DFT results

Experiment gives CaWO4 (I41/a) a thermal conductivity of 4.6 W/(m K) (single crystal).
Q: What does Boltzmann equation in PET-MAD, on a structure that the potential relaxed and DFT didn't give for scheelite-type CaWO4 (temperature: 300)?
A: The share of the lattice thermal conductivity that is tunnelling between modes at 300 K by the Boltzmann equation in a learned potential is 13.75 %, the share of the heat-carrying phonons' scattering that is by four-phonon collisions at 300 K by the Boltzmann equation in a learned potential is 5.4 %, the free path beyond which half of the heat is carried at 300 K by the Boltzmann equation in a learned potential is 8.9 nm, the lattice thermal conductivity along a at 300 K by the Boltzmann equation in a learned potential is 2.88 W/(m K), the lattice thermal conductivity along b at 300 K by the Boltzmann equation in a learned potential is 2.88 W/(m K) and the lattice thermal conductivity along c at 300 K by the Boltzmann equation in a learned potential is 2.46 W/(m K).

Q: What does Boltzmann equation in PET-MAD, on a structure that the potential relaxed and DFT didn't give for monoclinic Bi4CdO9 (space group No. 13) (temperature: 300)?
A: The share of the lattice thermal conductivity that is tunnelling between modes at 300 K by the Boltzmann equation in a learned potential is 43.40 %, the share of the heat-carrying phonons' scattering that is by four-phonon collisions at 300 K by the Boltzmann equation in a learned potential is 16.3 %, the free path beyond which half of the heat is carried at 300 K by the Boltzmann equation in a learned potential is 4.5 nm, the lattice thermal conductivity along a at 300 K by the Boltzmann equation in a learned potential is 0.95 W/(m K), the lattice thermal conductivity along b at 300 K by the Boltzmann equation in a learned potential is 1.03 W/(m K) and the lattice thermal conductivity along c at 300 K by the Boltzmann equation in a learned potential is 1.07 W/(m K).

Task: estimate the Boltzmann equation in PET-MAD, on a structure that the potential relaxed and DFT didn't result for tetragonal Zn3BeS4 (space group No. 121) (temperature: 300, grain: 20).
Answer: share of the lattice thermal conductivity that is tunnelling between modes at 300 K by the Boltzmann equation in a learned potential 0.45 %, share of the heat-carrying phonons' scattering that is by four-phonon collisions at 300 K by the Boltzmann equation in a learned potential 9.4 %, free path beyond which half of the heat is carried at 300 K by the Boltzmann equation in a learned potential 222.8 nm, lattice thermal conductivity along a at 300 K by the Boltzmann equation in a learned potential 19.06 W/(m K), lattice thermal conductivity along b at 300 K by the Boltzmann equation in a learned potential 19.06 W/(m K) and lattice thermal conductivity along c at 300 K by the Boltzmann equation in a learned potential 17.54 W/(m K)

Q: What does Boltzmann equation in PET-MAD, on a structure that the potential relaxed and DFT didn't give for trigonal Ca3Al3NbSi2O14 (space group No. 150) (temperature: 300)?
A: The share of the lattice thermal conductivity that is tunnelling between modes at 300 K by the Boltzmann equation in a learned potential is 48.01 %, the share of the heat-carrying phonons' scattering that is by four-phonon collisions at 300 K by the Boltzmann equation in a learned potential is 9.3 %, the free path beyond which half of the heat is carried at 300 K by the Boltzmann equation in a learned potential is 1.4 nm, the lattice thermal conductivity along a at 300 K by the Boltzmann equation in a learned potential is 1.52 W/(m K), the lattice thermal conductivity along b at 300 K by the Boltzmann equation in a learned potential is 1.52 W/(m K) and the lattice thermal conductivity along c at 300 K by the Boltzmann equation in a learned potential is 1.79 W/(m K).

Task: estimate the Boltzmann equation in PET-MAD, on a structure that the potential relaxed and DFT didn't result for SrPbTeO6 (space group P312) (temperature: 300).
Answer: share of the lattice thermal conductivity that is tunnelling between modes at 300 K by the Boltzmann equation in a learned potential 2.00 %, share of the heat-carrying phonons' scattering that is by four-phonon collisions at 300 K by the Boltzmann equation in a learned potential 6.0 %, free path beyond which half of the heat is carried at 300 K by the Boltzmann equation in a learned potential 44.8 nm, lattice thermal conductivity along a at 300 K by the Boltzmann equation in a learned potential 6.41 W/(m K), lattice thermal conductivity along b at 300 K by the Boltzmann equation in a learned potential 6.41 W/(m K) and lattice thermal conductivity along c at 300 K by the Boltzmann equation in a learned potential 3.66 W/(m K)

Task: estimate the Boltzmann equation in PET-MAD, on a structure that the potential relaxed and DFT didn't result for tetragonal Hg2GeSiAs4 (space group No. 82) (temperature: 300).
Answer: share of the lattice thermal conductivity that is tunnelling between modes at 300 K by the Boltzmann equation in a learned potential 2.18 %, share of the heat-carrying phonons' scattering that is by four-phonon collisions at 300 K by the Boltzmann equation in a learned potential 15.5 %, free path beyond which half of the heat is carried at 300 K by the Boltzmann equation in a learned potential 120.9 nm, lattice thermal conductivity along a at 300 K by the Boltzmann equation in a learned potential 2.88 W/(m K), lattice thermal conductivity along b at 300 K by the Boltzmann equation in a learned potential 2.88 W/(m K) and lattice thermal conductivity along c at 300 K by the Boltzmann equation in a learned potential 2.84 W/(m K)

Task: estimate the Boltzmann equation in PET-MAD, on a structure that the potential relaxed and DFT didn't result for SrCa2CdO4 (space group Cmmm) (temperature: 300).
Answer: share of the lattice thermal conductivity that is tunnelling between modes at 300 K by the Boltzmann equation in a learned potential 5.25 %, share of the heat-carrying phonons' scattering that is by four-phonon collisions at 300 K by the Boltzmann equation in a learned potential 12.8 %, free path beyond which half of the heat is carried at 300 K by the Boltzmann equation in a learned potential 28.1 nm, lattice thermal conductivity along a at 300 K by the Boltzmann equation in a learned potential 6.39 W/(m K), lattice thermal conductivity along b at 300 K by the Boltzmann equation in a learned potential 6.39 W/(m K) and lattice thermal conductivity along c at 300 K by the Boltzmann equation in a learned potential 7.71 W/(m K)

Q: What does Boltzmann equation in PET-OMAD, on a structure that the potential relaxed and DFT didn't give for trigonal AlSiTe3 (space group No. 162) (temperature: 300)?
A: The share of the lattice thermal conductivity that is tunnelling between modes at 300 K by the Boltzmann equation in a learned potential is 3.93 %, the share of the heat-carrying phonons' scattering that is by four-phonon collisions at 300 K by the Boltzmann equation in a learned potential is 7.8 %, the free path beyond which half of the heat is carried at 300 K by the Boltzmann equation in a learned potential is 38.4 nm, the lattice thermal conductivity along a at 300 K by the Boltzmann equation in a learned potential is 5.30 W/(m K), the lattice thermal conductivity along b at 300 K by the Boltzmann equation in a learned potential is 5.30 W/(m K) and the lattice thermal conductivity along c at 300 K by the Boltzmann equation in a learned potential is 0.62 W/(m K).

Task: estimate the Boltzmann equation in PET-MAD, on a structure that the potential relaxed and DFT didn't result for BaSi4O9 (space group P-6c2) (temperature: 300).
Answer: share of the lattice thermal conductivity that is tunnelling between modes at 300 K by the Boltzmann equation in a learned potential 11.38 %, share of the heat-carrying phonons' scattering that is by four-phonon collisions at 300 K by the Boltzmann equation in a learned potential 4.3 %, free path beyond which half of the heat is carried at 300 K by the Boltzmann equation in a learned potential 9.7 nm, lattice thermal conductivity along a at 300 K by the Boltzmann equation in a learned potential 3.58 W/(m K), lattice thermal conductivity along b at 300 K by the Boltzmann equation in a learned potential 3.58 W/(m K) and lattice thermal conductivity along c at 300 K by the Boltzmann equation in a learned potential 8.70 W/(m K)

Q: What does Boltzmann equation in PET-MAD, on a structure that the potential relaxed and DFT didn't give for orthorhombic Ca2ZrO4 (space group No. 55) (temperature: 300)?
A: The share of the lattice thermal conductivity that is tunnelling between modes at 300 K by the Boltzmann equation in a learned potential is 6.42 %, the share of the heat-carrying phonons' scattering that is by four-phonon collisions at 300 K by the Boltzmann equation in a learned potential is 6.0 %, the free path beyond which half of the heat is carried at 300 K by the Boltzmann equation in a learned potential is 17.1 nm, the lattice thermal conductivity along a at 300 K by the Boltzmann equation in a learned potential is 6.27 W/(m K), the lattice thermal conductivity along b at 300 K by the Boltzmann equation in a learned potential is 5.39 W/(m K) and the lattice thermal conductivity along c at 300 K by the Boltzmann equation in a learned potential is 12.17 W/(m K).

Q: What does Boltzmann equation in PET-OMAD, on a structure that the potential relaxed and DFT didn't give for TlHgO (space group C2/m) (temperature: 300)?
A: The share of the lattice thermal conductivity that is tunnelling between modes at 300 K by the Boltzmann equation in a learned potential is 8.00 %, the share of the heat-carrying phonons' scattering that is by four-phonon collisions at 300 K by the Boltzmann equation in a learned potential is 15.0 %, the free path beyond which half of the heat is carried at 300 K by the Boltzmann equation in a learned potential is 7.6 nm, the lattice thermal conductivity along a at 300 K by the Boltzmann equation in a learned potential is 1.89 W/(m K), the lattice thermal conductivity along b at 300 K by the Boltzmann equation in a learned potential is 0.99 W/(m K) and the lattice thermal conductivity along c at 300 K by the Boltzmann equation in a learned potential is 1.12 W/(m K).

Q: What does Boltzmann equation in PET-MAD, on a structure that the potential relaxed and DFT didn't give for monoclinic In3AsTe3 (space group No. 8) (temperature: 300)?
A: The share of the lattice thermal conductivity that is tunnelling between modes at 300 K by the Boltzmann equation in a learned potential is 1.49 %, the share of the heat-carrying phonons' scattering that is by four-phonon collisions at 300 K by the Boltzmann equation in a learned potential is 15.9 %, the free path beyond which half of the heat is carried at 300 K by the Boltzmann equation in a learned potential is 32.3 nm, the lattice thermal conductivity along a at 300 K by the Boltzmann equation in a learned potential is 2.37 W/(m K), the lattice thermal conductivity along b at 300 K by the Boltzmann equation in a learned potential is 3.54 W/(m K) and the lattice thermal conductivity along c at 300 K by the Boltzmann equation in a learned potential is 2.20 W/(m K).

Experiment gives LaSc3B4O12 (monoclinic, C2/c) a thermal conductivity of 3.2 W/(m K) (single crystal, 300 K, undoped).
Task: estimate the Boltzmann equation in PET-MAD, on a structure that the potential relaxed and DFT didn't result for rhombohedral LaSc3B4O12 (space group No. 155) (temperature: 300).
Answer: share of the lattice thermal conductivity that is tunnelling between modes at 300 K by the Boltzmann equation in a learned potential 28.98 %, share of the heat-carrying phonons' scattering that is by four-phonon collisions at 300 K by the Boltzmann equation in a learned potential 17.5 %, free path beyond which half of the heat is carried at 300 K by the Boltzmann equation in a learned potential 5.0 nm, lattice thermal conductivity along a at 300 K by the Boltzmann equation in a learned potential 2.32 W/(m K), lattice thermal conductivity along b at 300 K by the Boltzmann equation in a learned potential 2.32 W/(m K) and lattice thermal conductivity along c at 300 K by the Boltzmann equation in a learned potential 2.67 W/(m K)

Q: What does Boltzmann equation in PET-OMat, on a structure that the potential relaxed and DFT didn't give for cubic ZnCr2O4 (space group No. 227) (temperature: 300)?
A: The share of the lattice thermal conductivity that is tunnelling between modes at 300 K by the Boltzmann equation in a learned potential is 1.68 %, the share of the heat-carrying phonons' scattering that is by four-phonon collisions at 300 K by the Boltzmann equation in a learned potential is 4.7 %, the free path beyond which half of the heat is carried at 300 K by the Boltzmann equation in a learned potential is 168.0 nm, the lattice thermal conductivity along a at 300 K by the Boltzmann equation in a learned potential is 36.78 W/(m K), the lattice thermal conductivity along b at 300 K by the Boltzmann equation in a learned potential is 36.78 W/(m K) and the lattice thermal conductivity along c at 300 K by the Boltzmann equation in a learned potential is 36.78 W/(m K).

Q: What does Boltzmann equation in PET-MAD, on a structure that the potential relaxed and DFT didn't give for Ge2Te3 (space group R-3) (temperature: 300)?
A: The share of the lattice thermal conductivity that is tunnelling between modes at 300 K by the Boltzmann equation in a learned potential is 7.00 %, the share of the heat-carrying phonons' scattering that is by four-phonon collisions at 300 K by the Boltzmann equation in a learned potential is 14.0 %, the free path beyond which half of the heat is carried at 300 K by the Boltzmann equation in a learned potential is 16.6 nm, the lattice thermal conductivity along a at 300 K by the Boltzmann equation in a learned potential is 1.24 W/(m K), the lattice thermal conductivity along b at 300 K by the Boltzmann equation in a learned potential is 1.24 W/(m K) and the lattice thermal conductivity along c at 300 K by the Boltzmann equation in a learned potential is 0.30 W/(m K).

In experiments on CaCO3 (R-3c), the thermal conductivity is 4.64 W/(m K) (in the basal plane, 273 K) and the thermal conductivity is 3.4 W/(m K) (calcite, single crystal, along c, 323 K).
Task: estimate the Boltzmann equation in PET-MAD, on a structure that the potential relaxed and DFT didn't result for rhombohedral CaCO3 (space group No. 167) (temperature: 300).
Answer: share of the lattice thermal conductivity that is tunnelling between modes at 300 K by the Boltzmann equation in a learned potential 14.51 %, share of the heat-carrying phonons' scattering that is by four-phonon collisions at 300 K by the Boltzmann equation in a learned potential 30.1 %, free path beyond which half of the heat is carried at 300 K by the Boltzmann equation in a learned potential 6.7 nm, lattice thermal conductivity along a at 300 K by the Boltzmann equation in a learned potential 3.46 W/(m K), lattice thermal conductivity along b at 300 K by the Boltzmann equation in a learned potential 3.46 W/(m K) and lattice thermal conductivity along c at 300 K by the Boltzmann equation in a learned potential 3.74 W/(m K)

Task: estimate the Boltzmann equation in PET-MAD, on a structure that the potential relaxed and DFT didn't result for cubic BeTe (space group No. 216) (temperature: 300).
Answer: share of the lattice thermal conductivity that is tunnelling between modes at 300 K by the Boltzmann equation in a learned potential 0.49 %, share of the heat-carrying phonons' scattering that is by four-phonon collisions at 300 K by the Boltzmann equation in a learned potential 14.3 %, free path beyond which half of the heat is carried at 300 K by the Boltzmann equation in a learned potential 166.8 nm, lattice thermal conductivity along a at 300 K by the Boltzmann equation in a learned potential 74.67 W/(m K), lattice thermal conductivity along b at 300 K by the Boltzmann equation in a learned potential 74.67 W/(m K) and lattice thermal conductivity along c at 300 K by the Boltzmann equation in a learned potential 74.67 W/(m K)

Task: estimate the Boltzmann equation in PET-MAD, on a structure that the potential relaxed and DFT didn't result for tetragonal ZnGa2Se4 (space group No. 82) (temperature: 300).
Answer: share of the lattice thermal conductivity that is tunnelling between modes at 300 K by the Boltzmann equation in a learned potential 0.71 %, share of the heat-carrying phonons' scattering that is by four-phonon collisions at 300 K by the Boltzmann equation in a learned potential 6.9 %, free path beyond which half of the heat is carried at 300 K by the Boltzmann equation in a learned potential 109.7 nm, lattice thermal conductivity along a at 300 K by the Boltzmann equation in a learned potential 7.72 W/(m K), lattice thermal conductivity along b at 300 K by the Boltzmann equation in a learned potential 7.72 W/(m K) and lattice thermal conductivity along c at 300 K by the Boltzmann equation in a learned potential 9.99 W/(m K)

Task: estimate the Boltzmann equation in PET-MAD, on a structure that the potential relaxed and DFT didn't result for rhombohedral PbHf(BO3)2 (space group No. 148) (temperature: 300).
Answer: share of the lattice thermal conductivity that is tunnelling between modes at 300 K by the Boltzmann equation in a learned potential 12.21 %, share of the heat-carrying phonons' scattering that is by four-phonon collisions at 300 K by the Boltzmann equation in a learned potential 11.6 %, free path beyond which half of the heat is carried at 300 K by the Boltzmann equation in a learned potential 6.2 nm, lattice thermal conductivity along a at 300 K by the Boltzmann equation in a learned potential 2.80 W/(m K), lattice thermal conductivity along b at 300 K by the Boltzmann equation in a learned potential 2.80 W/(m K) and lattice thermal conductivity along c at 300 K by the Boltzmann equation in a learned potential 2.14 W/(m K)

Q: What does Boltzmann equation in PET-OMAD, on a structure that the potential relaxed and DFT didn't give for orthorhombic BaZrTe3 (space group No. 62) (temperature: 300, grain: 20)?
A: The share of the lattice thermal conductivity that is tunnelling between modes at 300 K by the Boltzmann equation in a learned potential is 33.38 %, the share of the heat-carrying phonons' scattering that is by four-phonon collisions at 300 K by the Boltzmann equation in a learned potential is 12.2 %, the free path beyond which half of the heat is carried at 300 K by the Boltzmann equation in a learned potential is 3.0 nm, the lattice thermal conductivity along a at 300 K by the Boltzmann equation in a learned potential is 0.89 W/(m K), the lattice thermal conductivity along b at 300 K by the Boltzmann equation in a learned potential is 1.22 W/(m K) and the lattice thermal conductivity along c at 300 K by the Boltzmann equation in a learned potential is 0.72 W/(m K).

Q: What does Boltzmann equation in PET-MAD, on a structure that the potential relaxed and DFT didn't give for SiSb (space group C2/m) (temperature: 300)?
A: The share of the lattice thermal conductivity that is tunnelling between modes at 300 K by the Boltzmann equation in a learned potential is 0.00 %, the share of the heat-carrying phonons' scattering that is by four-phonon collisions at 300 K by the Boltzmann equation in a learned potential is 7.0 %, the free path beyond which half of the heat is carried at 300 K by the Boltzmann equation in a learned potential is 129.1 nm, the lattice thermal conductivity along a at 300 K by the Boltzmann equation in a learned potential is 3.33 W/(m K), the lattice thermal conductivity along b at 300 K by the Boltzmann equation in a learned potential is 30.48 W/(m K) and the lattice thermal conductivity along c at 300 K by the Boltzmann equation in a learned potential is 5.91 W/(m K).

As measured, ZnGa2O4 (Fd-3m) has a thermal conductivity of 22.1 W/(m K) (spinel, single crystal, 298 K) and a thermal conductivity of 22.1 W/(m K) (single crystal, 295 K, laser flash diffusivity).
Q: What does Boltzmann equation in PET-MAD, on a structure that the potential relaxed and DFT didn't give for cubic ZnGa2O4 (space group No. 227) (temperature: 300)?
A: The share of the lattice thermal conductivity that is tunnelling between modes at 300 K by the Boltzmann equation in a learned potential is 4.00 %, the share of the heat-carrying phonons' scattering that is by four-phonon collisions at 300 K by the Boltzmann equation in a learned potential is 4.0 %, the free path beyond which half of the heat is carried at 300 K by the Boltzmann equation in a learned potential is 115.8 nm, the lattice thermal conductivity along a at 300 K by the Boltzmann equation in a learned potential is 21.15 W/(m K), the lattice thermal conductivity along b at 300 K by the Boltzmann equation in a learned potential is 21.15 W/(m K) and the lattice thermal conductivity along c at 300 K by the Boltzmann equation in a learned potential is 21.15 W/(m K).

Q: What does Boltzmann equation in PET-MAD, on a structure that the potential relaxed and DFT didn't give for tetragonal AgIn3P2Te2 (space group No. 115) (temperature: 300)?
A: The share of the lattice thermal conductivity that is tunnelling between modes at 300 K by the Boltzmann equation in a learned potential is 2.97 %, the share of the heat-carrying phonons' scattering that is by four-phonon collisions at 300 K by the Boltzmann equation in a learned potential is 23.1 %, the free path beyond which half of the heat is carried at 300 K by the Boltzmann equation in a learned potential is 21.3 nm, the lattice thermal conductivity along a at 300 K by the Boltzmann equation in a learned potential is 2.81 W/(m K), the lattice thermal conductivity along b at 300 K by the Boltzmann equation in a learned potential is 2.81 W/(m K) and the lattice thermal conductivity along c at 300 K by the Boltzmann equation in a learned potential is 1.40 W/(m K).

In the lab, YScO3 (cubic sesquioxide, Ia-3) shows a thermal conductivity of 4.1 W/(m K) (single crystal, undoped).
Q: What does Boltzmann equation in PET-MAD, on a structure that the potential relaxed and DFT didn't give for orthorhombic YScO3 (space group No. 62) (temperature: 300)?
A: The share of the lattice thermal conductivity that is tunnelling between modes at 300 K by the Boltzmann equation in a learned potential is 12.00 %, the share of the heat-carrying phonons' scattering that is by four-phonon collisions at 300 K by the Boltzmann equation in a learned potential is 8.0 %, the free path beyond which half of the heat is carried at 300 K by the Boltzmann equation in a learned potential is 21.1 nm, the lattice thermal conductivity along a at 300 K by the Boltzmann equation in a learned potential is 3.69 W/(m K), the lattice thermal conductivity along b at 300 K by the Boltzmann equation in a learned potential is 4.62 W/(m K) and the lattice thermal conductivity along c at 300 K by the Boltzmann equation in a learned potential is 5.11 W/(m K).